Calculated properties

SnGe in I-4m2 | MACE-MPA-0 (machine-learned potential) | cell volume per atom 29.2 Å³/atom
PbGeO3 in R32 | MACE-MPA-0+D3(BJ) (machine-learned potential) | C44 39.89 GPa
rock-salt AgBr in Fm-3m | PET-MAD-S 1.6+D3(BJ) (machine-learned potential) | cell volume per atom 23.7 Å³/atom; vs observed: volume 24.04 Å³/atom (diffraction)
MgCdZn2O4 in P4mm | PET-OMat-S (machine-learned potential) (remark: doubtful: it relaxed to a cell whose proportions differ from the given one's by over 8%) | cell volume per atom 16.3 Å³/atom
LiLuO2 in R-3m | MACE-MPA-0 (machine-learned potential) (remark: without LO-TO splitting) | maximum zone-center phonon frequency (no LO-TO splitting) 506 1/cm
GaP | r2SCAN | ν (Hill average) 0.243 | empirical Vickers hardness estimate 8.457 GPa | polycrystalline longitudinal sound velocity 6.371 km s⁻¹ | shear sound speed (polycrystalline) 3.711 km s⁻¹ | Θ_D (elastic) 447.4 K; vs observed: Poisson's ratio 0.31 (single crystal), Knoop hardness 9.32 GPa (zinc-blende), longitudinal speed of sound 6.32 km/s (298 K), transverse speed of sound 3.75 km/s, Debye temperature 446 K (300 K)
Cd2As3I in C2/c | PBEsol | electron effective mass 0.25 m_0
CoCu in Imma | PET-OMat-S (machine-learned potential) | formation energy per atom 0.16 eV atom⁻¹
2H-WSe2, (0001) in-plane biaxial strain of +1.5% | MACE-MPA-0+D3(BJ) (machine-learned potential) | energy relative to the unstrained structure 6.059 meV/atom | ⟨σ_∥⟩ (tension positive) 3.053 GPa
InGa3P2Sb2 in R3m | r2SCAN | density of electronic states g(E) within roughly 0.2 eV on either side of the Fermi level 0.029 states/eV per atom
ScTaO4 in P-4m2, at 6 GPa | HSEsol | calculated minimum direct band gap 4.410 eV
Cu | revPBE | density of electronic states g(E) within roughly 0.2 eV on either side of the Fermi level 0.310 states/eV per atom | ⟨v_F⟩ 10.81 10⁵ m/s | arithmetic mean of the Voigt and Reuss shear moduli 46.39 GPa | Hill Young's modulus E_H 123.9 GPa | C11 157.7 GPa | C12 109.7 GPa; vs observed: shear modulus 48 GPa (fcc), Young's modulus 125 GPa (annealed), C11 168 GPa (single crystal, 300 K), C12 121.4 GPa (single crystal, 300 K)